compound; space group; system; theory; result; measured
La4CoBiSb; Amm2; +1.5% uniaxial strain along [100]; r2SCAN+rVV10; "electronic DOS in a window of about ±0.2 eV centered on the Fermi energy 0.661 states/eV per atom; energy relative to the unstrained structure 2.229 meV atom⁻¹; applied uniaxial stress (σ > 0 for tension) 1.471 GPa"; -
NpCuNO; P4/nmm; -; DFT (LDA); "electronic DOS in a window of about ±0.2 eV centered on the Fermi energy 1.526 states/eV per atom; spin polarization around the Fermi energy 98.40 %; maximum local spin moment 3.101 μ_B"; -
MoCu3; Fm-3m; on the lattice of TiCu3; DFT (LDA); "electronic DOS in a window of about ±0.2 eV centered on the Fermi energy 0.779 states/eV per atom; average vF 2.548 10⁵ m/s"; -
Pt7Ge; Fm-3m; -; DFT (LDA); electronic DOS in a window of about ±0.2 eV centered on the Fermi energy 1.114 states/eV per atom; -
FeIr4In3; P4/mmm; -; DFT (LDA); "electronic DOS in a window of about ±0.2 eV centered on the Fermi energy 0.545 states/eV per atom; spin polarization around the Fermi energy -19.62 %; maximum local spin moment 3.080 μ_B; E_MAE (easy axis > 0) 0.581 meV atom⁻¹; uniaxial magnetocrystalline anisotropy constant Ku (positive for easy axis) 6.064 MJ/m³; atomic orbital magnetic moment (most magnetic element) 0.126 μ_B"; -
Ca2AuCu4As3; P-4m2; +2.4% biaxial strain in the (001) plane, other dimensions held; DFT-HSE06; electronic DOS in a window of about ±0.2 eV centered on the Fermi energy 0.178 states/eV per atom; -
HfPd5; Cmmm; -; r2SCAN+rVV10; electronic DOS in a window of about ±0.2 eV centered on the Fermi energy 0.357 states/eV per atom; -
Sr2CdGeN; P2_1/m; -1% biaxial strain in the (001) plane; DFT-r2SCAN; "electronic DOS in a window of about ±0.2 eV centered on the Fermi energy 0.433 states/eV per atom; energy relative to the unstrained structure 1.601 meV atom⁻¹; ⟨σ∥⟩ (tension positive) -1.052 GPa"; -
InGa4P2N2Sb; Cm; at 7.5 GPa; DFT-r2SCAN; electronic DOS in a window of about ±0.2 eV centered on the Fermi energy 0.100 states/eV per atom; -
MnFe3Pb4; R3; -; TM; "electronic DOS in a window of about ±0.2 eV centered on the Fermi energy 0.738 states/eV per atom; spin polarization around the Fermi energy -42.25 %; maximum local spin moment 3.484 μ_B"; -
γ′-Ni3Al; Pm-3m; -1% biaxial strain in the (001) plane; DFT-PBEsol; "electronic DOS in a window of about ±0.2 eV centered on the Fermi energy 0.903 states/eV per atom; average vF 2.383 10⁵ m/s; spin polarization around the Fermi energy -36.23 %; maximum local spin moment 0.248 μ_B; energy relative to the unstrained structure 1.687 meV atom⁻¹; ⟨σ∥⟩ (tension positive) -2.468 GPa"; unstrained Ni3Al (cubic Cu3Au type (L1_2), Pm-3m): ordered moment 0.075 μB (for Ni, magnetisation)
MgFePd6; P4/mmm; +2% biaxial strain in the (001) plane; DFT-r2SCAN; "electronic DOS in a window of about ±0.2 eV centered on the Fermi energy 0.744 states/eV per atom; spin polarization around the Fermi energy -26.78 %; maximum local spin moment 3.461 μ_B"; -
La2OsRhSi4; Amm2; +2% uniaxial strain along [100], other dimensions held; DFT-PBEsol; "electronic DOS in a window of about ±0.2 eV centered on the Fermi energy 0.461 states/eV per atom; energy relative to the unstrained structure 5.140 meV atom⁻¹; applied uniaxial stress (σ > 0 for tension) 4.324 GPa"; -
LuGa2Al2; I4/mmm; +2% biaxial strain in the (001) plane; DFT-PBEsol; "electronic DOS in a window of about ±0.2 eV centered on the Fermi energy 0.434 states/eV per atom; ⟨σ∥⟩ (tension positive) 2.533 GPa"; -
TaMoAsP; Imm2; +1.5% uniaxial strain along [100], other dimensions held; DFT-PBEsol; "electronic DOS in a window of about ±0.2 eV centered on the Fermi energy 0.385 states/eV per atom; average vF 4.805 10⁵ m/s; energy relative to the unstrained structure 3.822 meV atom⁻¹; applied uniaxial stress (σ > 0 for tension) 5.270 GPa"; -
YGaSiGe; P4/mmm; -; WC; electronic DOS in a window of about ±0.2 eV centered on the Fermi energy 0.398 states/eV per atom; -